Simulation summary

crystal, space group, system, experiment, theory, result
H6 Ru1 Sr2, Fm-3m, +3% biaxial strain in the (001) plane, unstrained H6 Ru1 Sr2 (Fm-3m): volume 12.19 Å³/atom (diffraction), PBEsol, V/N 12.4 A^3/atom
Cs2 F5 Mo1 O1, I4mm, "-3.6% biaxial strain in the (001) plane, other dimensions held", -, r²SCAN, net spin moment 0.11 μB/atom